SnSi7C8 (space group R3m) by LAK (remark: doubtful: it includes the strain energy of another functional's geometry) => formation energy per atom -0.07 eV atom⁻¹
Ga<sub>2</sub>ScB<sub>3</sub>As<sub>6</sub> (space group P3m1) by LAK (remark: doubtful) => density of states N(E) averaged over approximately E<sub>F</sub> ± 0.4 eV 0.147 states/eV per atom
GaAl<sub>2</sub>BP<sub>4</sub> (space group Pm) by HSE06@PBE => calculated lowest direct bandgap 1.663 eV
matlockite (PbFCl) (space group P4/nmm), at 1 GPa by GGA-PBE => electron effective mass m* 0.43 m_0
ordered GeSe<sub>0.75</sub>S<sub>0.25</sub> (space group Cmc2<sub>1</sub>) by rev-vdW-DF2 => formation energy per atom -0.28 eV atom⁻¹
Cu2GaScO4 (space group P-3m1) by GW (G0W0 from PBE) => calculated lowest direct bandgap 2.860 eV
Mn2SnMoO7 (space group Cm), +2% biaxial strain in the (001) plane by DFT-LDA => maximum distance from Sn to its first-shell neighbors 2.294 angstrom, lattice strain Δd/d<sub>0</sub> of the (001) planes -1.928 %
SnGeO4 (space group Cmmm), +2% biaxial strain in the (001) plane by PBE+D3(BJ) (remark: without LO-TO splitting) => top zone-centre optical mode 741 cm-1
TiNbO<sub>4</sub> (space group P-42<sub>1</sub>m) by GGA-PBEsol => ρ<sub>calc</sub> 5.125 g/cm³, mean nearest-neighbour distance 1.986 angstrom, cell parameter a 4.719 angstrom, lattice parameter c 5.959 angstrom, average Ti-site bond length (6 nearest neighbors) 1.994 angstrom
C40 CrSi<sub>2</sub>, -2.4% uniaxial strain along [0001] by DFT-LDA => volume 11.3 Å³/atom [observed: unstrained CrSi2 (P6422): volume 12.02 Å³/atom (diffraction)]
CdTiO<sub>3</sub> (space group R3c) by GGA-PBE => formation energy per atom -2.23 eV atom⁻¹ [observed: CdTiO3 (α): formation enthalpy -294.42 kcal/mol (298 K)]
LiScAs2O7 (space group C2) by GGA-PBE => ρ<sub>calc</sub> 3.650 g/cm³, mean nearest-neighbour distance 1.775 angstrom, cell parameter a 6.890 angstrom, b-axis lattice constant 8.677 angstrom, lattice parameter c 4.925 angstrom, angle between the a and c axes of the conventional cell 104.2 ° [observed: a = 6.79, b = 8.532, c = 4.845 Å (single crystal, 293 K, single-crystal X-ray diffraction, on the paper's own axes)]
rhombohedral LaAlO3 (space group R-3c) by DFT-LDA (remark: doubtful: it includes the strain energy of another functional's geometry) => total-energy difference E − E_Cmcm -109.5 meV atom⁻¹
AlCu (space group R-3m), +2.4% uniaxial strain along [0001] by rSCAN => density of states N(E) averaged over approximately E<sub>F</sub> ± 0.2 eV 0.287 states/eV per atom, mean carrier speed at the Fermi energy 9.578 10⁵ m/s
MnHfO<sub>3</sub> (space group R3c), +1.5% biaxial strain in the (0001) plane by PBEsol+U => largest atomic spin magnetic moment 4.594 Bohr magnetons
Ag<sub>2</sub>VNbO<sub>6</sub> (space group Fm-3m) by SevenNet-0 (machine-learned potential) => volume 12.1 Å³/atom
In2FeAlO6 (space group C2/m) by GGA-PBEsol => density of states N(E) averaged over approximately E<sub>F</sub> ± 0.2 eV 0.405 states/eV per atom, electron spin polarization in an energy window around E<sub>F</sub> -63.94 %
Fe<sub>6</sub>PtNi (space group P4/mmm), +1.5% uniaxial strain along [110] by EAM (force field) (remark: doubtful: it relaxed to a cell whose proportions differ from the given one's by over 8%) => elastic strain energy 0.949 meV atom⁻¹, uniaxial stress σ (positive in tension) 1.763 GPa
ZrTi3Si4 (space group Pm), +1% biaxial strain in the (001) plane by r2SCAN meta-GGA => cell parameter a 5.136 angstrom, b-axis lattice constant 3.711 angstrom, lattice parameter c 6.599 angstrom, ρ<sub>calc</sub> 4.584 g/cm³, mean nearest-neighbour distance 2.520 angstrom, d<sub>min</sub>(Ti–first shell) 2.575 angstrom
InScN2 (space group P4/mmm) by GGA-PBE => VRH shear modulus G 111.4 GPa, Hill-averaged Young's modulus 276.4 GPa, elastic tensor component C<sub>11</sub> 354.1 GPa, elastic tensor component C<sub>12</sub> 67.01 GPa, elastic tensor component C<sub>13</sub> 120.0 GPa
InB<sub>2</sub>N<sub>3</sub>, 2D sheet, +0.75% uniaxial strain in its plane, at right angles to a shortest lattice vector by HSE06 hybrid DFT => ionization potential 5.94 eV
ordered Cd<sub>0.5</sub>Zn<sub>0.5</sub>S (space group P3m1), +0.75% uniaxial strain along [1-100] by GGA-PBE (remark: without LO-TO splitting) => top zone-centre optical mode 309 cm-1
HfGeSi<sub>4</sub>N<sub>8</sub> (space group R3m), -2% biaxial strain in the (10-10) plane by optB88-vdW => hole effective mass (harmonic mean over directions) 0.746 m_0
CsVBr<sub>3</sub> (space group P6<sub>3</sub>/mmc), spins ferromagnetic by GGA-PBE => calculated energy band gap 0.62 eV
cubic antiperovskite Ca<sub>3</sub>SnO by GGA-PBEsol => cell parameter a 4.780 angstrom, ρ<sub>calc</sub> 3.877 g/cm³, mean nearest-neighbour distance 2.588 angstrom [observed: a = 4.834 Å (antiperovskite)]
PdPtGe<sub>2</sub> (space group Pmm2), on the lattice of PdNiGe2 by GGA-PBEsol => electronic DOS g(E<sub>F</sub>) 0.143 states/eV per atom
GaTe, 2D sheet by rev-vdW-DF2 => calculated energy band gap 1.41 eV
Re<sub>2</sub>Al (space group I4/mmm) by GGA-PBEsol => cell parameter a 2.967 angstrom, lattice parameter c 9.614 angstrom, ρ<sub>calc</sub> 15.67 g/cm³, mean nearest-neighbour distance 2.626 angstrom [observed: a = 2.98, c = 9.58 Å (powder)]
AuHgSn<sub>8</sub> (space group C222) by GGA-PBE => formation energy per atom 0.01 eV atom⁻¹
ordered Si<sub>0.5</sub>Sn<sub>0.5</sub> (space group C2/c), -1% biaxial strain in the (001) plane by MACE-MPA-0 (machine-learned potential) => lowest zone-center optical phonon frequency (negative if imaginary) 61.52 cm-1
CuGe<sub>2</sub>Zn<sub>3</sub>O<sub>6</sub> (space group P4mm), at 6 GPa by GGA-PBEsol (remark: doubtful) => density of states N(E) averaged over approximately E<sub>F</sub> ± 0.4 eV 0.154 states/eV per atom
TaNbC2 (space group P-6m2), +0.8% biaxial strain in the (0001) plane by GGA-PBEsol => calculated energy band gap 0.00 eV